{"formula": "TiNbN", "sg": "P4/nmm", "xc": "PBEsol+DMFT", "largest lasting moment of a d shell in the paramagnet [μB]": 0.082, "largest instantaneous moment of a d shell [μB]": 1.733, "mass enhancement of the quasiparticles": 1.135}
{"formula": "Sr2PbO4", "sg": "Pbam", "xc": "r²SCAN", "formation energy [eV/atom]": -2.28, "expt.": "formation enthalpy -1565 kJ/mol (powder, 298.15 K, isoperibol solution calorimetry in 6M HCl)"}
{"formula": "Pb3Sn2Se4Te", "sg": "R3m, no. 160", "xc": "mBEEF", "hole mass (harmonic mean over directions) [m_e]": 0.115}
{"formula": "MgZn5Se4Te2", "sg": "P31m, no. 157", "xc": "optB88-vdW", "electron effective mass [m_e]": 0.12}